Simulation summary

Compound	Space group	Case	Method	Remark	Volume per atom [Å3/atom]	expt.
Fe₇Ir	P-6m2	P = 4 GPa	r2SCAN	-	10	-
baddeleyite-type TiO2	P21/c	at 4 GPa	PBEsol	-	9	TiO2 (P21/c) at ambient pressure: volume = 8.68 Å³/atom (diffraction)
CCrNZr	R3m	(0001) in-plane biaxial strain of -0.5%	SevenNet-0 (machine-learned potential)	not the ground state	11	-
Au₂CaSi₂	I4/mmm	-	SCAN	-	18	volume = 18.70 Å³/atom (diffraction)
Co₂Fe₃MnNi₂	Fmmm	(001) in-plane biaxial strain of +1%	PBE	-	12	-
Co₂CuMnNi₂Pt₂	P4/mmm	-	MACE-MPA-0 (machine-learned potential)	-	13	-
ordered In₀.₅Al₀.₅As₀.₅Sb₀.₅	R3m	-	PBE	-	24	-
PtSi₂Zr	Pmn2₁	-	PET-OMat-S (machine-learned potential)	-	16	-